Ni2GeSi (Pmm2)
functional: PET-OMat-S (machine-learned potential)
remark: without LO-TO splitting
highest-frequency Γ mode without LO–TO splitting: 346 cm^-1

PdTe2 (P-3m1), -3% biaxial strain in the (0001) plane
functional: PBE
remark: without LO-TO splitting
highest-frequency Γ mode without LO–TO splitting: 185 cm^-1

Ti2S3Se (P3m1)
functional: GFN1-xTB (tight binding)
remark: doubtful: it relaxed to a cell whose proportions differ from the given one's by over 8%; without LO-TO splitting
highest-frequency Γ mode without LO–TO splitting: 303 cm^-1

CuAu-ordered AlGaAs2 (P-4m2)
functional: PET-MAD-S 1.6 (machine-learned potential)
remark: without LO-TO splitting
highest-frequency Γ mode without LO–TO splitting: 367 cm^-1

rutile GeO2 (P42/mnm), sheared by +1.12% between the [110] and [001] axes
functional: rigid-ion Morse (force field)
remark: without LO-TO splitting
highest-frequency Γ mode without LO–TO splitting: 975 cm^-1
experiment: unstrained GeO2 (rutile, P42/mnm): highest zone-centre phonon 870 cm⁻¹ (single crystal, nonpolarized backscattering Raman)

Bi2O2Se (I4/mmm), under uniaxial strain of -2.4% in the [001] direction, other dimensions fixed
functional: PET-OMat-S+D3(BJ) (machine-learned potential)
remark: without LO-TO splitting
highest-frequency Γ mode without LO–TO splitting: 440 cm^-1

InGa4AlSb6 (P3m1)
functional: PET-MAD-S 1.6 (machine-learned potential)
remark: without LO-TO splitting
highest-frequency Γ mode without LO–TO splitting: 320 cm^-1

In2GaSbAs2 (P3m1)
functional: PBE
remark: without LO-TO splitting
highest-frequency Γ mode without LO–TO splitting: 232 cm^-1

WPt3 (I4/mmm), -1.5% biaxial strain in the (001) plane
functional: r²SCAN
remark: without LO-TO splitting
highest-frequency Γ mode without LO–TO splitting: 198 cm^-1

MnAl3 (Pm-3m)
functional: PBEsol
remark: without LO-TO splitting
highest-frequency Γ mode without LO–TO splitting: 385 cm^-1

AgCuNiSn (Pmm2)
functional: PET-OMat-S (machine-learned potential)
remark: doubtful: it relaxed to a cell whose proportions differ from the given one's by over 8%; without LO-TO splitting
highest-frequency Γ mode without LO–TO splitting: 213 cm^-1

cubic SrMoO3 (Pm-3m)
functional: PBEsol+U
remark: without LO-TO splitting
highest-frequency Γ mode without LO–TO splitting: 655 cm^-1

Ca2Hg3Sn (R-3m)
functional: PBE+D3(BJ)
remark: without LO-TO splitting
highest-frequency Γ mode without LO–TO splitting: 165 cm^-1

Pt3Te2, free-standing 2D crystal, +2% equibiaxial in-plane strain
functional: PBE
remark: without LO-TO splitting
highest-frequency Γ mode without LO–TO splitting: 206 cm^-1

Fe2Co3Pt3 (P4mm)
functional: PET-OMat-S (machine-learned potential)
remark: without LO-TO splitting
highest-frequency Γ mode without LO–TO splitting: 241 cm^-1

HfWN2 (P3m1)
functional: r²SCAN
remark: without LO-TO splitting
highest-frequency Γ mode without LO–TO splitting: 679 cm^-1

c-ZrO2
functional: PBEsol
remark: without LO-TO splitting
highest-frequency Γ mode without LO–TO splitting: 566 cm^-1
experiment: ZrO2 (monoclinic, P21/c): highest zone-centre phonon 757 cm⁻¹ (highest Raman-active mode, Raman spectroscopy)

LaNbO4 (P-4m2)
functional: PBE
remark: without LO-TO splitting
highest-frequency Γ mode without LO–TO splitting: 610 cm^-1
experiment: LaNbO4 (C2/c): highest zone-centre phonon 803 cm⁻¹ (at room temperature, by Raman spectroscopy, on a polycrystal)

Mg2ZnO3 (Immm), (001)-plane biaxial strain: +1.5%
functional: PBEsol
remark: without LO-TO splitting
highest-frequency Γ mode without LO–TO splitting: 480 cm^-1

Hg2STe (P3m1), (0001)-plane biaxial strain: -0.5%
functional: PBEsol
remark: without LO-TO splitting
highest-frequency Γ mode without LO–TO splitting: 239 cm^-1

NaLaO2 (I41/amd)
functional: MACE-MPA-0 (machine-learned potential)
remark: without LO-TO splitting
highest-frequency Γ mode without LO–TO splitting: 344 cm^-1

RbMg2AsS (I-4m2), lattice parameters set to RbCd2AsS values
functional: PET-MAD-S 1.6 (machine-learned potential)
remark: without LO-TO splitting
highest-frequency Γ mode without LO–TO splitting: 343 cm^-1

CsCl-type MgPd, uniaxial strain ∥ [001]: +2%
functional: PET-MAD-S 1.6 (machine-learned potential)
remark: without LO-TO splitting
highest-frequency Γ mode without LO–TO splitting: 243 cm^-1

MgCd2Co3O6 (P3m1)
functional: MACE-MPA-0 (machine-learned potential)
remark: without LO-TO splitting
highest-frequency Γ mode without LO–TO splitting: 541 cm^-1

NaMgAs (P4/nmm), at p = 1 GPa
functional: PBEsol
remark: without LO-TO splitting
highest-frequency Γ mode without LO–TO splitting: 318 cm^-1

GeSb2SeTe3, free-standing 2D crystal, +4% equibiaxial in-plane strain
functional: r²SCAN
remark: without LO-TO splitting
highest-frequency Γ mode without LO–TO splitting: 168 cm^-1

Y2ScInN4 (Pmmm)
functional: PBE
remark: without LO-TO splitting
highest-frequency Γ mode without LO–TO splitting: 573 cm^-1

YTi2TaO8 (I-4m2)
functional: MACE-MPA-0 (machine-learned potential)
remark: without LO-TO splitting
highest-frequency Γ mode without LO–TO splitting: 876 cm^-1

YAlN2 (P3m1)
functional: PET-OMat-S+D3(BJ) (machine-learned potential)
remark: without LO-TO splitting
highest-frequency Γ mode without LO–TO splitting: 711 cm^-1

RuAl2 (I4/mmm), (001)-plane biaxial strain: -0.5%
functional: optB88-vdW
remark: without LO-TO splitting
highest-frequency Γ mode without LO–TO splitting: 442 cm^-1

PtAu (P4/mmm)
functional: PBE
remark: without LO-TO splitting
highest-frequency Γ mode without LO–TO splitting: 166 cm^-1

HfSnO4 (Cmmm), +3% shear strain between [010] and [001]
functional: PET-OMat-S (machine-learned potential)
remark: without LO-TO splitting
highest-frequency Γ mode without LO–TO splitting: 736 cm^-1